Computed values

Ca3Al8MoO16 [P1, triclinic] | DFT-r2SCAN (remark: the magnetic order is undecided) | largest atomic magnetic moment: 2.10 μ_B | net magnetization: 0.16 T | energy gain of the FM state over the most stable alternative spin configuration: -1 meV per magnetic atom
Ti3Zn2Ga [Cmmm, orthorhombic] | DFT-r2SCAN | largest atomic magnetic moment: 0.82 μ_B | net magnetization: 0.00 T | magnitude of the spin polarization at the Fermi level: 0.00 % | energy gain of the FM state over the most stable alternative spin configuration: -9 meV per magnetic atom
Y5In2O [Pnma] | r²SCAN+rVV10 (remark: the magnetic order is undecided) | largest atomic magnetic moment: 0.09 μ_B | net magnetization: 0.06 T | magnitude of the spin polarization at the Fermi level: 2 %
Gd8Ga7BO24 [P-1, triclinic] | DFT-r2SCAN (remark: the magnetic order is undecided) | largest atomic magnetic moment: 6.87 μ_B | net magnetization: 0.00 T | energy gain of the FM state over the most stable alternative spin configuration: -2 meV per magnetic atom
Zr7VMo8O32 [C2, monoclinic] | r²SCAN+U | largest atomic magnetic moment: 1.28 μ_B | net magnetization: 0.39 T | energy gain of the FM state over the most stable alternative spin configuration: 4 meV per magnetic atom
SrPdZr7O16 [P1] | r²SCAN0 (remark: the magnetic order is undecided) | largest atomic magnetic moment: 1.37 μ_B | net magnetization: 0.08 T | energy gain of the FM state over the most stable alternative spin configuration: 0.0 meV per magnetic atom
VSi7As8S8 [P1, triclinic] | r²SCAN+rVV10 (remark: the magnetic order is undecided) | largest atomic magnetic moment: 1.00 μ_B | net magnetization: 0.02 T | energy gain of the FM state over the most stable alternative spin configuration: -2 meV per magnetic atom
HfZr2Mn8Al [Cm, monoclinic] | DFT-r2SCAN (remark: the magnetic order is undecided) | largest atomic magnetic moment: 3.87 μ_B | net magnetization: 0.00 T | magnitude of the spin polarization at the Fermi level: 0.00 % | energy gain of the FM state over the most stable alternative spin configuration: -157 meV per magnetic atom
Mn5SnCl12 [C2/m, monoclinic] | r²SCAN+U+rVV10 (remark: the magnetic order is undecided) | largest atomic magnetic moment: 4.52 μ_B | net magnetization: 0.14 T | energy gain of the FM state over the most stable alternative spin configuration: 0.0 meV per magnetic atom
CePd3Se4 [Pm-3n, cubic] | r²SCAN+rVV10 (remark: the magnetic order is undecided) | largest atomic magnetic moment: 0.91 μ_B | net magnetization: 0.00 T | magnitude of the spin polarization at the Fermi level: 0.00 %
lithium nickel phosphate (LiNiPO4) [Pnma, orthorhombic] | r²SCAN+rVV10 | largest atomic magnetic moment: 1.67 μ_B | net magnetization: 0.00 T | energy gain of the FM state over the most stable alternative spin configuration: -14 meV per magnetic atom; vs experimental value: ordered moment = 2.2 μB (olivine, for Ni)
Ca16Al24Cr3NbO64 [I-4, tetragonal] | DFT-r2SCAN | largest atomic magnetic moment: 0.07 μ_B | net magnetization: 0.01 T | magnitude of the spin polarization at the Fermi level: 65 % | energy gain of the FM state over the most stable alternative spin configuration: 23 meV per magnetic atom
Sr8Al11MoO24Se2 [P1, triclinic] | DFT-r2SCAN (remark: the magnetic order is undecided) | largest atomic magnetic moment: 1.31 μ_B | net magnetization: 0.04 T | energy gain of the FM state over the most stable alternative spin configuration: 0.0 meV per magnetic atom
orthopyroxene-type cobalt metasilicate | DFT-r2SCAN | largest atomic magnetic moment: 2.60 μ_B | net magnetization: 0.00 T | energy gain of the FM state over the most stable alternative spin configuration: -3 meV per magnetic atom
pyrochlore gadolinium titanate | DFT-r2SCAN | largest atomic magnetic moment: 6.82 μ_B | net magnetization: 0.00 T | energy gain of the FM state over the most stable alternative spin configuration: -3 meV per magnetic atom; vs experimental value: ordered moment = 7 μB (pyrochlore, polycrystal, for Gd, 0.8 K, on the ordered three quarters of Gd spins, intermediate phase, 160Gd-enriched, polarised neutron diffraction)
Sc3As2 [Pnma, orthorhombic] | DFT-r2SCAN (remark: the magnetic order is undecided) | largest atomic magnetic moment: 0.17 μ_B | net magnetization: 0.09 T | magnitude of the spin polarization at the Fermi level: 4 % | energy gain of the FM state over the most stable alternative spin configuration: 3 meV per magnetic atom
Mn24BrF47 [P1, triclinic] | r²SCAN+U | largest atomic magnetic moment: 4.28 μ_B | net magnetization: 0.00 T | energy gain of the FM state over the most stable alternative spin configuration: -18 meV per magnetic atom
Ni2Te3O8 [C2/c, monoclinic] | r²SCAN+U | largest atomic magnetic moment: 1.70 μ_B | net magnetization: 0.00 T | energy gain of the FM state over the most stable alternative spin configuration: -8 meV per magnetic atom
Hg8Cd15PdSe16S8 [P1, triclinic] | r²SCAN+rVV10 | largest atomic magnetic moment: 0.82 μ_B | net magnetization: 0.00 T | energy gain of the FM state over the most stable alternative spin configuration: -6 meV per magnetic atom
Ni6InAs [P4/mmm, tetragonal] | DFT-r2SCAN (remark: the magnetic order is undecided) | largest atomic magnetic moment: 0.10 μ_B | net magnetization: 0.04 T | magnitude of the spin polarization at the Fermi level: 42 % | energy gain of the FM state over the most stable alternative spin configuration: 0.0 meV per magnetic atom
Y13Cd2 [P-1, triclinic] | r²SCAN+rVV10 (remark: the magnetic order is undecided) | largest atomic magnetic moment: 0.25 μ_B | net magnetization: 0.00 T | magnitude of the spin polarization at the Fermi level: 0.00 % | energy gain of the FM state over the most stable alternative spin configuration: -1 meV per magnetic atom
Zr2FeCo3 [R-3m] | DFT-r2SCAN | largest atomic magnetic moment: 2.63 μ_B | net magnetization: 0.71 T | magnitude of the spin polarization at the Fermi level: 7 % | energy gain of the FM state over the most stable alternative spin configuration: 21 meV per magnetic atom
lead manganite (PbMnO3) [C2/c, monoclinic] | DFT-r2SCAN | largest atomic magnetic moment: 2.42 μ_B | net magnetization: 0.00 T | energy gain of the FM state over the most stable alternative spin configuration: -57 meV per magnetic atom
LuMn2Si2 [I4/mmm, tetragonal] | DFT-r2SCAN | largest atomic magnetic moment: 2.34 μ_B | net magnetization: 0.00 T | magnitude of the spin polarization at the Fermi level: 0.00 % | energy gain of the FM state over the most stable alternative spin configuration: -32 meV per magnetic atom